{"formula": "InGaS2Se", "sg": "Cmc21", "case": "sheet, 2 layers", "xc": "HSEsol", "computed minimum vertical band gap [eV]": 2.709}
{"formula": "Cd2HgS2Te", "sg": "Imm2", "case": "(100) surface plane, d_slab = 12.9 Å", "xc": "DFT-HSE06", "computed minimum vertical band gap [eV]": 1.871}
{"formula": "MgPbF6", "sg": "R-3", "case": "(11-20) surface plane, d_slab = 5.3 Å", "xc": "DFT-HSE06", "computed minimum vertical band gap [eV]": 4.435}
{"formula": "Mg2Cd2ZnS5", "sg": "Cm", "case": "(010) surface plane, d_slab = 6.0 Å", "xc": "DFT-PBEsol", "computed minimum vertical band gap [eV]": 2.420}
{"formula": "InAl4N2P3", "sg": "R3m", "xc": "DFT-HSE06", "computed minimum vertical band gap [eV]": 0.590, "hole effective mass mh* harmonically averaged over directions [mₑ]": 0.349}
{"formula": "ordered GaP0.8Sb0.2", "sg": "I-4", "xc": "HSE12s+SOC", "computed minimum vertical band gap [eV]": 2.258}
{"formula": "CsTaSBr4", "sg": "C2", "case": "(100) surface plane, d_slab = 11.3 Å", "xc": "DFT-r2SCAN", "computed minimum vertical band gap [eV]": 2.527}
{"formula": "BeGeN2", "sg": "Pna21", "case": "(010) surface plane, d_slab = 14.8 Å", "measured": "bulk BeGeN2 (Pmc21): band gap = 4.9 eV (powder, diffuse reflectance)", "xc": "DFT-PBEsol", "computed minimum vertical band gap [eV]": 2.611}
{"formula": "CsTlO2", "sg": "R-3m", "xc": "DFT-r2SCAN", "computed minimum vertical band gap [eV]": 1.529}
{"formula": "MgSnSi2O6", "sg": "C2/c", "case": "(001) surface plane, d_slab = 10.3 Å", "xc": "rev-vdW-DF2", "computed minimum vertical band gap [eV]": 2.846}
{"formula": "RhSbS", "sg": "P213", "xc": "DFT-PBEsol", "computed minimum vertical band gap [eV]": 1.153}
{"formula": "Li3NbO4", "sg": "I4/mmm", "case": "(100) surface plane, d_slab = 10.2 Å", "xc": "DFT-HSE06", "computed minimum vertical band gap [eV]": 3.041}